Computed values

- MnCoAl2 [P4/mmm]: SevenNet-l3i5 (machine-learned potential) cell volume per atom 12.3 Å^3/atom
- V2SSe3 [Pmn21], +1.5% biaxial strain in the (001) plane: r2SCAN+rVV10 cell volume per atom 20.4 Å^3/atom
- SnGeSe2 [Pmmm]: DFT-r2SCAN cell volume per atom 24.8 Å^3/atom
- TiMoS2Se2 [P3m1], [11-20] axis strained uniaxially by -1.5%: GFN1-xTB (tight binding) (remark: doubtful: it relaxed to a cell whose proportions differ from the given one's by over 8%) cell volume per atom 18.4 Å^3/atom
- BaPbSeTe [R3m]: PET-MAD-S 1.6 (machine-learned potential) cell volume per atom 35.9 Å^3/atom
- ordered Hf0.5Zr0.5SiO4 [P-42m]: WC cell volume per atom 10.0 Å^3/atom
- RhCoPtAl [Pmmm], parallel spins: DFT-r2SCAN (remark: doubtful: it relaxed to a cell whose proportions differ from the given one's by over 8%) cell volume per atom 13.5 Å^3/atom
- Ta4Nb7 [P-1], at 3 GPa: DFT-r2SCAN cell volume per atom 17.8 Å^3/atom
- TaW5Mo [Fmm2], -3% biaxial strain parallel to (001): EAM (force field) cell volume per atom 15.5 Å^3/atom
- CaNiPH [P63mc]: MS0 cell volume per atom 15.1 Å^3/atom
- SrTiO3 [Amm2]: AM05 cell volume per atom 11.9 Å^3/atom [experiment: SrTiO3 (Pm-3m): volume 11.91 Å³/atom (diffraction)]
- Ca2GeSb2 [Cmc21]: DFT-PBEsol cell volume per atom 28.1 Å^3/atom
- NbPt6Zn [Cmmm]: PET-OMat-S (machine-learned potential) cell volume per atom 15.6 Å^3/atom
- In3AlP3As [Cm], +2.4% biaxial strain in the (010) plane: DFT-PBEsol cell volume per atom 25.4 Å^3/atom
- IrCuS4 [Cmmm]: N12 cell volume per atom 17.6 Å^3/atom
- Al2Ni [Pnma]: MACE-MPA-0 (machine-learned potential) cell volume per atom 13.4 Å^3/atom
- ScCuPb [P63mc]: HSE12 cell volume per atom 20.1 Å^3/atom
- MnFe2Ni5 [Cmmm]: DFT-PBEsol cell volume per atom 10.8 Å^3/atom
- N-Nb2O5 [C2/m], -1.2% biaxial strain in the (001) plane: r2SCAN+rVV10 cell volume per atom 13.8 Å^3/atom [experiment: unstrained Nb2O5 (C2/c): volume 11.91 Å³/atom (diffraction)]
- C12H10Cl2ZnN2O4 [P-1]: HSE06+D3(BJ) cell volume per atom 10.5 Å^3/atom
- scheelite-type yttrium orthovanadate, [001] axis strained uniaxially by -3%: DFT-HSE06 cell volume per atom 11.6 Å^3/atom [experiment: unstrained YVO4 (I41/amd): volume 13.28 Å³/atom (diffraction)]
- PtCu [Cmmm]: PET-OMat-S (machine-learned potential) cell volume per atom 13.8 Å^3/atom
- K2Ge2Se5 [P21/c]: DFT-HSE06 cell volume per atom 33.7 Å^3/atom [experiment: volume 31.09 Å³/atom (100 K, diffraction)]
- Mg2RuH6 [Fm-3m], pressurized to 3 GPa: PET-OMat-S (machine-learned potential) cell volume per atom 7.8 Å^3/atom
- hexagonal tungsten carbide [P-6m2], -1.5% biaxial strain parallel to (11-20): DFT-PBEsol cell volume per atom 10.1 Å^3/atom [experiment: unstrained WC (P-6m2): volume 10.38 Å³/atom (diffraction)]
- NiCo2Ir2ZnGa2 [P4mm]: DFT-PBEsol cell volume per atom 12.3 Å^3/atom
- MnAu14Sn [P4/mmm]: MACE-MPA-0 (machine-learned potential) cell volume per atom 18.3 Å^3/atom
- SnHfSSe3 [Pm]: rVV10 cell volume per atom 26.2 Å^3/atom
- CsCdTlP2 [C2/m]: DFT-PBEsol cell volume per atom 30.8 Å^3/atom
- ordered Hf0.125Zr0.875 [Immm]: PET-OMAD-S (machine-learned potential) cell volume per atom 22.2 Å^3/atom
- ordered Rb0.5Na0.5CuH2 [F-43m]: DFT-r2SCAN cell volume per atom 13.4 Å^3/atom
- ReCo3 [P63/mmc]: DFT-r2SCAN (remark: doubtful) cell volume per atom 11.2 Å^3/atom